First-principles data

Crystal	Space group	System	measured	Method	Remark	Result
CoNbRu5Ta	Immm, orthorhombic	Mn substitutional on Nb, 1 of 4 replaced	-	PBE	doubtful	spin polarisation in the vicinity of the Fermi level 4.06 %
CoPt	-	(110)-oriented film, ~11 Å thick, outermost Pt replaced by Al	-	PBEsol	doubtful	spin polarisation in the vicinity of the Fermi level -69.51 %
AlCo(10-11) slab	R-3m, rhombohedral	slab thickness = 7.0 Å	-	PBE	doubtful	spin polarisation in the vicinity of the Fermi level -28.23 %
Al	-	(0001)-oriented film, ~12 Å thick, outermost Al replaced by Co	-	PBEsol	-	spin polarisation in the vicinity of the Fermi level -50.19 %; maximum spin magnetic moment on a single atom 1.223 Bohr magnetons
MnCoNi2	Pmmm	-	-	PBEsol	not the ground state	spin polarisation in the vicinity of the Fermi level 11.86 %; maximum spin magnetic moment on a single atom 2.061 Bohr magnetons
alpha-Br3Ti	-	neutral Ti-on-Br antisite defect, 32 atoms/cell	-	r2SCAN	doubtful	spin polarisation in the vicinity of the Fermi level 83.35 %; total magnetic moment per cell 9 Bohr magnetons; maximum spin magnetic moment on a single atom 1.049 Bohr magnetons
PdCoNi	P3m1	-	-	PBEsol	-	spin polarisation in the vicinity of the Fermi level -67.91 %; maximum spin magnetic moment on a single atom 1.907 Bohr magnetons
Au3Cr(111) slab	Pm-3m, cubic	slab thickness = 9.3 Å	-	PBEsol	-	spin polarisation in the vicinity of the Fermi level 36.77 %; maximum spin magnetic moment on a single atom 3.756 Bohr magnetons
tetrataenite (FeNi)	-	(110)-oriented surface, slab thickness = 7.0 Å	-	PBE	doubtful	spin polarisation in the vicinity of the Fermi level -65.61 %
monoclinic NaNiO2	-	-	ordered moment 1 μB (monoclinic Jahn-Teller distorted layered structure, powder, for Ni, neutron diffraction)	PBEsol	-	spin polarisation in the vicinity of the Fermi level 67.59 %; maximum spin magnetic moment on a single atom 0.696 Bohr magnetons
CuNi(110) slab	C2/m, monoclinic	slab thickness = 4.7 Å	-	PBEsol	doubtful	spin polarisation in the vicinity of the Fermi level -73.03 %
AlVSe4	P2/m	sheet, 2 layers	-	optB86b-vdW	-	spin polarisation in the vicinity of the Fermi level 29.82 %; maximum spin magnetic moment on a single atom 0.187 Bohr magnetons
CoFe4	R-3m, rhombohedral	-	-	PBE	-	spin polarisation in the vicinity of the Fermi level -7.58 %; maximum spin magnetic moment on a single atom 2.587 Bohr magnetons
TbYGa4	P6/mmm	neutral Ga vacancy, 24-atom cell	-	PBEsol	-	spin polarisation in the vicinity of the Fermi level -61.67 %; maximum spin magnetic moment on a single atom 5.909 Bohr magnetons
Heusler VMn2Al	Fm-3m	Ga substituting for Al, 25% Ga	-	PW91	doubtful: the average over energy may be far from the value at the Fermi level itself, and can even change the other way	spin polarisation in the vicinity of the Fermi level -70.63 %
Co3FeNi3Pd2	P31m, trigonal	-	-	PBEsol	-	spin polarisation in the vicinity of the Fermi level -65.81 %; maximum spin magnetic moment on a single atom 2.799 Bohr magnetons; alloy formation enthalpy from the P3m1 parent compounds FeCoNi and PdCoNi -20.97 meV atom⁻¹